Computed values

compound & symmetry & experimental value & theory & remark & energy of formation [eV/atom] \\
\hline
monoclinic BaTe$_{4}$O$_{9}$ & C2/c & - & r2SCANh & - & -1.43 \\
monoclinic tantalum trichloride & C2/m & TaCl3 (phase not stated): formation enthalpy -1.4 eV/atom & PBEsol & - & -1.26 \\
cubic BTO & - & BaTiO3 (tetragonal, P4mm): formation enthalpy -1641 kJ/mol & PBE0 & - & -3.24 \\
LuCo3 & R-3m & - & PET-OMat (a learned potential that was trained on PBE), at its own relaxed structure and not DFT's & - & -0.23 \\
CaGeO3 perovskite & Pnma & CaGeO3 (triclinic, P-1): formation enthalpy -1285.3 kJ/mol (298 K) & vdW-DF3-opt2 & - & -2.46 \\
orthorhombic germanium monosulfide & Pnma & formation enthalpy -69 kJ/mol, or -0.358 eV/atom (orthorhombic) & MS2 & - & -0.24 \\
trigonal RbAg$_{2}$SbS$_{4}$ & P3$_{2}$21 & - & vdW-DF2 & - & -0.49 \\
orthorhombic gadolinium manganite & - & - & r2SCANh & - & -2.98 \\
rhombohedral CsYTe$_{3}$O$_{8}$ & R$\bar{3}$ & - & r2SCAN & - & -1.82 \\
orthorhombic caesium sulfate & Pnma & formation enthalpy -1419 kJ/mol, or -2.101 eV/atom (orthorhombic H1_6, 298 K) & HSE06 & - & -1.93 \\
beta-uranium(VI) oxide & - & formation enthalpy -1225 kJ/mol (β, 298 K) & PBEsol & - & -2.96 \\
marcasite-type iron diselenide & Pnnm & formation enthalpy -109 kJ/mol (give or take 0.052, at 298 K) & BLYP & - & -0.24 \\
tetragonal Mn$_{15}$Si$_{26}$ & I$\bar{4}$2d & - & r2SCANh & - & -0.02 \\
cubic sodium iodide & Fm$\bar{3}$m & formation enthalpy -287.9 kJ/mol (298 K, thermochemical table) & r2SCAN+D4 & - & -1.48 \\
scheelite-type lead molybdate & - & formation enthalpy -1.817 eV/atom (wulfenite, 298.15 K) & PBE+D3 & D3 may have made this false & -1.86 \\
ilmenite iron(II) titanate & - & formation enthalpy -1236.6 kJ/mol, or -2.5633 eV/atom (ilmenite, 298.15 K) & PBEsol & - & -2.26 \\
orthorhombic CsGeB$_{3}$O$_{7}$ & Pna2$_{1}$ & - & vdW-DF3-opt2 & - & -2.37 \\
cubic zirconium dodecaboride & Fm$\bar{3}$m & - & r2SCAN & - & -0.23 \\
monoclinic tantalum tetrachloride & C2/m & formation enthalpy -705 kJ/mol (monoclinic, 298 K) & r2SCAN0 & - & -1.60 \\
beta-beryllium iodide & - & BeI2 (phase not stated): formation enthalpy -192.46 kJ/mol & RPBE & it relaxed far from the starting structure & -0.58 \\
CsCl-type ZrIr & - & - & revPBE+D3 & - & -0.79 \\
orthorhombic La$_{3}$CuO$_{2}$S$_{3}$ & Pnma & - & PBE+D3 & - & -2.50 \\
orthorhombic PbFeO(BO$_{3}$) & Pnma & - & r2SCAN+rVV10 & - & -1.95 \\
NaCl-type terbium nitride & - & formation enthalpy -350 kJ/mol (powder, 298 K, oxide melt solution calorimetry) & LAK & - & -1.78 \\